| Crystal | Space group | System | Functional | Remark | Result | experiment |
|---|---|---|---|---|---|---|
| (001)-oriented FeY₂C₂ surface | #12 | 16.9 Å slab | r²SCAN | - | surface energy γ 1.9 J/m² | - |
| (010)-oriented Co₂NbB₂ surface | #36 | 9.5 Å slab | GGA-PBEsol | - | electron work function 4.5 eV | - |
| InNiSr | #62 | - | HSE | - | electronic density of states near the Fermi level (within about 0.4 eV) 0.448 states/eV per atom | - |
| Cu₂Sr₃BaO₆ | #5 | - | MACE-MPA-0 (machine-learned potential) | - | formation energy from the elements -2.2 eV per atom | - |
| TaMo₂TiS₈ | #187 | selenium substitutional on sulfur (site 1 of 4), doped with 12.5% selenium | DFT-LDA | - | electronic density of states near the Fermi level (within about 0.4 eV) 0.312 states/eV per atom | - |
| V4Mo4Cr | I4/mmm | - | MACE-MPA-0 (machine-learned potential) | - | average volume per atom 14 Å³ per atom | - |
| CuAuSeS₃ | #11 | gallium substitutional on selenium, doped with 12.5% gallium | HISS | - | calculated largest spacing between adjacent energy levels near the Fermi level 0.552 eV; calculated energy gap between occupied and unoccupied states 0.552 eV; largest local spin magnetic moment μ_spin 0.160 μB | - |
| Ni₃Co₄ | #71 | - | EAM (force field) | - | average volume per atom 12 Å³ per atom | - |
| (010)-oriented ScLuY₂O₆ surface | #14 | 10.9 Å slab | HSE | - | ionization potential 6.4 eV | - |
| WVS4 | Cm | sheet, 2 layers | mBEEF | - | electronic density of states near the Fermi level (within about 0.2 eV) 0.440 states/eV per atom | - |
| Ga₃In₃Sc₂N₈ | #156 | silicon substitutional on gallium (site 1 of 3), 1 out of 12 | HSE | doubtful: the k-mesh, or the interpolation on it, may be too coarse | calculated largest spacing between adjacent energy levels near the Fermi level 1.520 eV | - |
| Y6AsSe5 | C2/m | (010) surface, 6.0 Å film | GAM | - | electron work function 2.9 eV | - |
| WMoSSe3 | P21/m | sheet, 2 layers | optB86b-vdW | - | ionization potential 5.1 eV | - |
| WLu₆O₁₂ | #148 | - | r²SCAN | - | lattice parameter a 9.630 Å; c-axis length 9.141 Å | a = 9.618, c = 9.145 Å (powder) |
| KFrCl₂ | #166 | - | GGA-PBEsol | - | G_VRH 7.67 GPa; VRH Young's modulus 19.81 GPa; second-order elastic constant C11 24.37 GPa; second-order elastic constant C12 9.02 GPa; second-order elastic constant C13 13.00 GPa | - |
| (010)-oriented BaSrCdPBi surface | #36 | 17.0 Å slab | HSE | - | E_vac − E_CBM 2.1 eV | - |
| (100)-oriented Ti₆CN₂O₃ surface | #12 | 12.8 Å slab | GGA-PBEsol | - | electronic density of states near the Fermi level (within about 0.2 eV) 0.453 states/eV per atom | - |
| Ga₈Ni₃Ca₃ | #2 | zinc substitutional on gallium (7-fold site), 1 out of 16 | GGA-PBEsol | - | electronic density of states near the Fermi level (within about 0.4 eV) 0.370 states/eV per atom | - |
| (010)-oriented ZnHg₂Cd₂S₅ surface | #8 | 6.1 Å slab | SOGGA | - | ionization potential 5.7 eV | - |
| Sn₃Pd₁₂W | #123 | neutral palladium-site vacancy (site 5 of 5), 32-atom simulation cell, with respect to the elemental phases | r²SCAN | - | E_f 1.1 eV | - |
| (010)-oriented Al₂GaP₂Sb surface | #8 | 4.0 Å slab | HSE12s+SOC | - | calculated lowest direct band-gap energy E_dir 2.552 eV | - |
| LaNiSiN | P4/nmm | - | r²SCAN | - | average volume per atom 15 Å³ per atom | - |
| PtNi₂IrSc₂ | #12 | - | LDA (VWN) | - | electronic density of states near the Fermi level (within about 0.4 eV) 0.886 states/eV per atom | - |
| ScRhZn4 | F-43m | neutral B interstitial, 24-atom cell, from the pure elements | r2SCAN+SOC | - | E_f 2.8 eV | - |
| Mo₂W₂S₅Te₃ | #6 | iodine substitutional on tellurium (site 1 of 3), 1 out of 6 | HSE06+D3(BJ) | - | calculated largest spacing between adjacent energy levels near the Fermi level 0.848 eV; calculated energy gap between occupied and unoccupied states 0.000 eV | - |
| AgTi₂ZrN | #123 | hafnium substitutional on zirconium, doped with 25% hafnium | rev-vdW-DF2 | - | electronic density of states near the Fermi level (within about 0.4 eV) 0.811 states/eV per atom | - |
| K5HBr4 | I4/mmm | - | GGA-PBEsol | - | G_VRH 8.31 GPa; VRH Young's modulus 21.03 GPa; second-order elastic constant C11 25.48 GPa; second-order elastic constant C12 14.93 GPa; second-order elastic constant C13 4.66 GPa | - |
| InZrTe | #139 | - | MACE-MPA-0 (machine-learned potential) | - | average volume per atom 24 Å³ per atom | - |
| Zr₆MgN | #2 | - | r²SCAN | - | lattice parameter a 5.280 Å; lattice constant b 5.852 Å; c-axis length 5.939 Å | - |
| CdS | #160 | - | HSE | - | lattice parameter a 4.168 Å; c-axis length 50.84 Å | - |
| NiRhNb | #38 | - | r²SCAN | - | electronic density of states near the Fermi level (within about 0.2 eV) 0.573 states/eV per atom | - |
| TaW3S4Se4 | Pm | Nb substituting for W (site 3 of 3), 1 in 6 | r2SCAN+rVV10 | - | electronic density of states near the Fermi level (within about 0.4 eV) 0.386 states/eV per atom | - |